| Formula | Symmetry | Method | Calculated band gap [eV] | observed |
|---|---|---|---|---|
| Sc2InGe2 | P4/mbm | r2SCAN | 0.0 | - |
| Ca3Co2O6 | No. 167 | HSE06 | 2.4 | Ca3Co2O6 (R-3c): band gap 1.35 eV (film, UV-visible absorption) |
| K2SiS4 | No. 5 | HSE06 | 3.9 | - |
| GaAl3N4 | No. 160 | HSE06 | 3.9 | Al0.75Ga0.25N (alloy, wurtzite, P63mc): band gap 5.25 eV (film, 300 K, deep-UV photoluminescence) |
| beryllium nitride | No. 160 | HSE06 | 4.0 | Be3N2 (Ia-3): band gap 3.8 eV (film, ellipsometry) |
| NaVCl6 | No. 15 | DD-RSH-CAM | 2.8 | - |
| Sb2Te | P-3m1 | r²SCAN+D4 | 0.0 | - |
| VW6O12 | No. 146 | r²SCANh | 1.2 | - |
| tungstic oxide | No. 168 | HSE06 | 3.6 | WO3 (P21/c): band gap 2.75 eV (crystalline) |
| CaHgSi | No. 216 | HSE06 | 0.4 | - |
| PbBi4Ta2O11Te | No. 26 | HSE06 | 0.9 | - |
| CuAlTeSe | No. 9 | r²SCAN+rVV10 | 1.5 | - |